First-principles data

Formula & Symmetry & Case & Theory & Remark & Result & experimental value \\
\hline
Fe2NiNO & I4mm, #107 & - & PBE & - & calculated bandgap energy 0.00 eV & - \\
Au2SnS3 & Cc, #9 & S_Au (q = 0) center (site 1 of 2), 36-atom cell & r2SCAN+D3(BJ)-ATM & - & cell spin magnetic moment 1 Bohr magnetons; highest spin moment of any atom 0.130 Bohr magnetons & - \\
GaBSb2 & P3m1, #156 & (11-20) surface, 6.0 Å film & PBEsol & - & mean distance to the closest neighbouring atom 2.227 angstrom; geometric slab thickness excluding atomic radii 4.622 angstrom; min. internuclear distance 1.693 angstrom & - \\
TiNbC2 & R-3m, #166 & - & r2SCAN & - & lattice parameter a 3.120 angstrom; unit-cell edge length c 15.26 angstrom & - \\
Hf2ZrTi2N5 & C2/m, #12 & V_N (q = 0) center (next to 2 Hf, 2 Ti and 2 Zr), 30-atom cell & r2SCAN & - & mean radial displacement of the defect's first coordination shell (positive outward) 0.033 angstrom; greatest distance moved by any host atom 0.056 angstrom & - \\
α-beryllium monoxide & - & - & MACE-MPA-0 (machine-learned potential) & - & formation energy per atom -2.88 eV/atom & formation enthalpy -609.4 kJ/mol (298 K, Kubaschewski thermochemical tables) \\
Sn2TeS & P4/mmm, #123 & - & PBE0 & doubtful: it includes the strain energy of another functional's geometry & energy relative to the composition-weighted average of SnTe and SnS in their Fm-3m forms 52.98 meV per atom & - \\
SnGe2SiO8 & Cmm2, #35 & Sn_Ge (q = 0) center (site 1 of 2), 24-atom cell, from the pure elements & PBE & - & formation enthalpy 0.43 eV & - \\
WMoSeTe3 & P3m1, #156 & As_Te center (site 2 of 3), 1 in 12 & PBE & doubtful & cell spin magnetic moment 0.331 Bohr magnetons; highest spin moment of any atom 0.083 Bohr magnetons & - \\
ScInAlN3 & I4mm, #107 & - & PBE & - & average volume per atom 11.2 Å^3/atom & - \\
ScAuSi & P-62m, #189 & - & PBE & - & average volume per atom 17.6 Å^3/atom & ScAuSi (P-6m2): volume 17.42 Å³/atom (diffraction) \\
rhodium monogermanide & Pnma, #62 & (0 0 1) surface, 6.5 Å film & LDA & - & E_vac − EF 4.77 eV & - \\
K3TaO8 & I-42m, #121 & Sr_K center (4-fold site), 1 in 6 & HSE03 & - & calculated largest energy gap near the Fermi level 3.130 eV; calculated occupied-unoccupied gap 0.000 eV; cell spin magnetic moment 1 Bohr magnetons; highest spin moment of any atom 0.122 Bohr magnetons & - \\
InGa3TeSe3 & P3m1, #156 & Sb_Se center (site 2 of 3), 1 in 12 & LDA & doubtful: it includes the strain energy of another functional's geometry & ΔE_sub 1.93 eV & - \\
WTiO4 & Cmmm, #65 & (0 1 0) surface, 6.9 Å film & r2SCAN & - & E_vac − EF 5.11 eV & - \\
tetragonal hafnium(IV) oxide & - & (1 0 0) surface, 5.4 Å film & r2SCAN & doubtful: it includes the strain energy of another functional's geometry & γ_surf 2.07 J/m^2 & - \\
MgZn4O5 & C2/m, #12 & (1 0 0) surface, 4.3 Å film & HSEsol & - & calculated direct gap Eg,dir 1.142 eV & Zn0.8Mg0.2O (alloy, Fm-3m): smallest direct gap 4.73 eV (film, abstract says band gap) \\
Hf2CN & Pmmn, #59 & (0 1 0) surface, 6.9 Å film & r2SCAN & - & calculated bandgap energy 0.00 eV & - \\
HgZnTe2 & R3m, #160 & (11-20) surface, 6.8 Å film & PET-MAD-S 1.6 (machine-learned potential) & - & γ_surf 0.26 J/m^2 & - \\
zirconium titanate & P21/m, #11 & (0 1 0) surface, 7.2 Å film & PBEsol & - & γ_surf 0.75 J/m^2 & - \\
In2Ga2AlP5 & R3m, #160 & - & PET-OMat-S+D3(BJ) (machine-learned potential) & - & average volume per atom 22.3 Å^3/atom & - \\
GaAlSb2 & R3m, #160 & (11-20) surface, 8.8 Å film & LDA & - & calculated direct gap Eg,dir 0.948 eV & - \\
Ag2ClBr & R-3m, #166 & (11-20) surface, 7.9 Å film & PBEsol & - & γ_surf 0.34 J/m^2 & - \\
AlN & F-43m & - & PBE & - & formation energy per atom -1.35 eV/atom & AlN (P63mc): formation enthalpy -76.47 kcal/mol (single crystal, 298.15 K, direct nitridation calorimetry) \\
vanadium(IV) oxide(R) & - & (1 0 0) surface, 4.5 Å film & LDA & - & E_vac − EF 5.66 eV & VO2 (P21/c): work function 4.81 eV \\
fcc metallic silver & - & (0 0 1) surface, 8.2 Å film & r2SCAN & - & γ_surf 0.99 J/m^2 & Ag (Fm-3m): mean surface energy 1.12 J/m² (at the melting point) \\
2H-SnS2 & P-3m1 & sheet, 2 layers & PBE0@PBE & - & calculated bandgap energy 3.00 eV & SnS2 (P-3m1): band gap 2.27 eV (monolayer) \\
ferroelectric lithium metatantalate & R3c, #161 & (11-20) surface, 7.7 Å film & MACE-MPA-0+D3(BJ) (machine-learned potential) & - & γ_surf 1.59 J/m^2 & - \\
orthorhombic NiGe & Pnma & (100) surface, 10.6 Å film & PBEsol & - & mean distance to the closest neighbouring atom 2.343 angstrom; geometric slab thickness excluding atomic radii 9.885 angstrom; min. internuclear distance 2.306 angstrom & - \\
AlInPO5 & P1, #1 & - & SevenNet-l3i5+D3(BJ) (machine-learned potential) & - & average volume per atom 11.8 Å^3/atom & - \\
α-cristobalite silicon(IV) oxide & P43212, #96 & (1 0 0) surface, 5.0 Å film & non-SCC DFTB (tight binding) & - & γ_surf 0.88 J/m^2 & SiO2 (amorphous): mean surface energy 0.27 J/m² (surface enthalpy) \\
SnSi4C3Ge2 & Cm & neutral Si vacancy (site 3 of 4), 30-atom cell & GFN1-xTB (tight binding) & - & N(E) within ~0.4 eV of EF 0.330 states/eV per atom & - \\